Computed values

Compound & Space group & Functional & Remark & Pugh's ratio B/G & Longitudinal wave speed c_L [km/s] & Shear-wave speed c_s [km/s] & Mean acoustic wave velocity [km/s] & θ_D [K] & κ_min [W/mK] & observed \\
\hline
rhombohedral Ni5O15Sr6 & R32 & r2SCAN+U & - & 2.07 & 5.93 & 3.21 & 3.59 & 461 & 1.3 & - \\
cubic NaTl & Fd-3m & r2SCAN meta-GGA & metallic, and in good metals electrons carry most of the heat & 2.86 & 2.20 & 1.08 & 1.21 & 121 & 0.27 & - \\
Au2P2S6 & C2/m & r2SCAN+rVV10 & metallic, and in good metals electrons carry most of the heat & 1.98 & 3.07 & 1.69 & 1.88 & 201 & 0.46 & - \\
monoclinic F4KOV & P2_1/c & r2SCAN meta-GGA & - & 1.90 & 3.46 & 1.92 & 2.14 & 262 & 0.69 & - \\
tetragonal CoPt4V5 & P4/mmm & r2SCAN meta-GGA & metallic, and in good metals electrons carry most of the heat & 1.73 & 5.31 & 3.03 & 3.37 & 419 & 1.1 & - \\
orthorhombic Al4Cu2HfSc & Amm2 & r2SCAN meta-GGA & metallic, and in good metals electrons carry most of the heat & 1.81 & 5.87 & 3.31 & 3.68 & 435 & 1.1 & - \\
ThO2 & Pnma & r2SCAN meta-GGA & - & 2.40 & 4.98 & 2.58 & 2.89 & 359 & 0.98 & ThO2 (Fm-3m): longitudinal speed of sound = 6.02 km/s (298 K), Debye temperature = 417 K (single crystal, 77 K, from elastic constants); ThO2 (fluorite, Fm-3m): transverse speed of sound = 3.12 km/s (polycrystal) \\
triclinic Mo2VW4 & P-1 & r2SCAN meta-GGA & metallic, and in good metals electrons carry most of the heat & 2.12 & 5.60 & 3.01 & 3.36 & 402 & 1.0 & - \\
tetragonal Co2MnZn & P4/mmm & r2SCAN meta-GGA & metallic, and in good metals electrons carry most of the heat & 1.56 & 5.62 & 3.30 & 3.66 & 481 & 1.3 & - \\
tetragonal OPtSc2Zr & P4/mmm & r2SCAN meta-GGA & metallic, and in good metals electrons carry most of the heat & 2.19 & 5.57 & 2.97 & 3.31 & 389 & 1.0 & - \\
tetragonal ordered Ir2ZnSn0.5Ge0.5 & P4/mmm & r2SCAN meta-GGA & metallic, and in good metals electrons carry most of the heat & 2.96 & 4.63 & 2.23 & 2.51 & 306 & 0.85 & - \\
orthorhombic CuGa6Ru5 & Immm & r2SCAN meta-GGA & metallic, and in good metals electrons carry most of the heat & 2.22 & 5.71 & 3.03 & 3.39 & 424 & 1.2 & - \\
triclinic C12H10BiCl3N2 & P-1 & r2SCAN+rVV10 & - & 2.12 & 3.64 & 1.96 & 2.19 & 284 & 0.80 & - \\
orthorhombic GaPr2 & Pnma & r2SCAN meta-GGA & metallic, and in good metals electrons carry most of the heat & 2.63 & 3.25 & 1.63 & 1.83 & 177 & 0.38 & - \\
tetragonal InPt9Sc2 & P4/mmm & r2SCAN meta-GGA & metallic, and in good metals electrons carry most of the heat & 2.53 & 4.42 & 2.25 & 2.52 & 299 & 0.79 & - \\
hexagonal BPt4Y & P6/mmm & r2SCAN meta-GGA & metallic, and in good metals electrons carry most of the heat & 2.89 & 4.43 & 2.15 & 2.42 & 285 & 0.76 & - \\